BaMgPH in No. 156 by DFT-r2SCAN => mh* (harmonic average over directions) 0.645 m₀
NbWC2 in No. 25, 1 + 1 superlattice by PET-OMat-S (machine-learned potential) => volume per atom 11.1 Å3/atom
Ti2CoAl2 in No. 107 by DFT-PBEsol => computed VBM–CBM gap 0.00 eV
Ag2O3 in No. 43 by DFT-PBEsol => volume per atom 12.3 Å3/atom [measured: volume 12.36 Å³/atom (diffraction)]
Sr2Fe2As2N in C2/m by PET-OMat-S (machine-learned potential) => ΔHf -0.73 eV/atom
Nb2NiRu in P4/mmm, 1 + 1 superlattice by WC => density of states within about 0.4 eV of the Fermi energy 0.912 states/eV per atom
ordered HfZr0.5Ti0.5N in No. 6, 1 + 1 superlattice by DFT-r2SCAN => density of states within about 0.4 eV of the Fermi energy 0.671 states/eV per atom
Ti4GaCuZn6 in No. 10, 1 + 1 superlattice by DFT-PBEsol => ΔHf -0.24 eV/atom